We ran DFT (PBEsol) on Zn4GeSiO8 (space group I-4) and found that its hole mass (harmonic mean over directions) is 2.780 m_e. We ran DFT (PBEsol) on LiNaB2F8 (space group Amm2) (+1% (010) biaxial strain) (remark: doubtful) and found that its hole mass (harmonic mean over directions) is 6.155 m_e. We ran DFT (r2SCAN) on cubic SrTiO3 (space group Pm-3m) (remark: doubtful) and found that its hole mass (harmonic mean over directions) is 1.152 m_e. We ran RPBE on Ge3Si7 (space group Cm) and found that its hole mass (harmonic mean over directions) is 0.176 m_e. We ran PW91 on a sheet of SnPtS2Se2 and found that its hole mass (harmonic mean over directions) is 0.411 m_e. When ZrHf2Sr3O9 (space group P4/mmm) (+3% (001) biaxial strain) is calculated with optB88-vdW (remark: doubtful), the hole mass (harmonic mean over directions) is 1.290 m_e. When Al3InO6 (space group R3) ((10-10)-plane biaxial strain: +1.5%, cell clamped out of plane) is calculated with DFT (PBE) (remark: doubtful), the hole mass (harmonic mean over directions) is 1.721 m_e. We ran DFT (PBE) on MoWO6 (space group Pmma) (remark: doubtful: the gap is so narrow that the bands may be inverted) and found that its hole mass (harmonic mean over directions) is 1.672 m_e. We ran PBE+D3(BJ) on periclase (MgO) (uniaxial strain ε = +0.75% along [110]) and found that its hole mass (harmonic mean over directions) is 0.860 m_e, its energy relative to the unstrained cell is 0.428 meV/atom and its uniaxial stress, positive in tension is 2.309 GPa. We ran mBJ on CuNaO (space group I4/mmm) (remark: doubtful) and found that its hole mass (harmonic mean over directions) is 7.779 m_e. We ran DFT (PBEsol) on Hf2N2Se (space group P-3m1) (fixed Hf2N2S cell) and found that its hole mass (harmonic mean over directions) is 0.376 m_e, its shear modulus (Hill average) is 102.0 GPa, its Young's modulus (Hill average) is 263.8 GPa, its elastic constant C11 is 340.4 GPa and its elastic constant C12 is 186.1 GPa. When Al2B3N4P (space group Imm2) (+3.38% shear strain between [001] and [100]) is calculated with PBE+D3, the hole mass (harmonic mean over directions) is 0.428 m_e. We ran DFT (r2SCAN) on α-PbCsBr3 (uniaxial strain ∥ [111]: +1.6%, transverse dimensions constant) and found that its hole mass (harmonic mean over directions) is 0.187 m_e, its energy relative to the unstrained cell is 0.778 meV/atom and its uniaxial stress, positive in tension is 0.430 GPa. Experiment gives unstrained PbCsBr3 (Pnma) a hole mass of 0.24 m_e (single crystal, angle-resolved photoelectron spectroscopy). We ran DFT (PBEsol) on Al3ScN4 (space group P3m1) (at 16 GPa) and found that its hole mass (harmonic mean over directions) is 1.203 m_e. When Li5TaO5 (space group C2/m) is calculated with DFT (PBEsol) (remark: doubtful), the hole mass (harmonic mean over directions) is 1.764 m_e. We ran DFT (PBE) on TiC2O6 (space group C2) (remark: doubtful) and found that its hole mass (harmonic mean over directions) is 2.495 m_e. When Ca10As5ClBr4 (space group R-3m) is calculated with DFT (PBE), the hole mass (harmonic mean over directions) is 0.581 m_e. We ran DFT (r2SCAN) on SbFeO3 (space group R3m) and found that its hole mass (harmonic mean over directions) is 1.415 m_e and its largest spin moment on one atom is 3.974 μB. We ran PBE+D3(BJ) on As4SSe3I4 (space group Pm) (remark: doubtful) and found that its hole mass (harmonic mean over directions) is 1.968 m_e. We ran mBJ on SnPbRb2F6 (space group P4/mmm) (fixed Cs2PbSnF6 cell) and found that its hole mass (harmonic mean over directions) is 0.383 m_e. When cubic LaAlO3 (space group Pm-3m) (-1% uniaxial strain along [110]) is calculated with PBE+D4 (remark: doubtful), the hole mass (harmonic mean over directions) is 0.861 m_e. We ran DFT (PBE) on NbCo3Li2O8 (space group P6_3mc) (uniaxial strain ε = +1.2% along [11-20]) (remark: doubtful) and found that its hole mass (harmonic mean over directions) is 3.863 m_e. We ran DFT (PBE) on Zr2As3PS12 (space group Pm) (+2.25% shear deformation between [001] and [010]) and found that its hole mass (harmonic mean over directions) is 0.907 m_e, its energy relative to the unstrained cell is 0.243 meV/atom and its shear stress is 0.124 GPa. When BSnN2Cl (space group I-4m2) is calculated with DFT (PBEsol) (remark: doubtful), the hole mass (harmonic mean over directions) is 0.986 m_e. We ran GLLB-SC on CdP2 (space group I4_122) (+1.5% shear deformation between [110] and [001]) and found that its hole mass (harmonic mean over directions) is 0.543 m_e. We ran DFT (r2SCAN) on NaCl-type AgCl ((111)-plane biaxial strain: +2.4%, cell clamped out of plane) (remark: doubtful) and found that its hole mass (harmonic mean over directions) is 0.749 m_e. We ran GFN1-xTB (tight binding) on c-BAs and found that its hole mass (harmonic mean over directions) is 0.203 m_e. When NbLiO3 (space group R-3) (fixed LiAsO3 cell) is calculated with vdW-DF-cx, the hole mass (harmonic mean over directions) is 1.978 m_e. We ran PBE+D3(BJ) on Mo3WS8 (space group Imm2) (+1% (010) biaxial strain) and found that its hole mass (harmonic mean over directions) is 0.642 m_e, its energy relative to the unstrained cell is 2.816 meV/atom and its mean in-plane stress, positive in tension is 2.776 GPa. We ran DFT-LDA on rutile NiF2 (space group P42/mnm) (remark: doubtful) and found that its hole mass (harmonic mean over directions) is 2.525 m_e. We ran BLYP on TaScO4 (space group P-4m2) and found that its hole mass (harmonic mean over directions) is 1.226 m_e. We ran DFT (PBE) on Sc2GaAlO6 (space group P-6m2) (+1.6% uniaxial strain along [0001]) and found that its hole mass (harmonic mean over directions) is 1.216 m_e.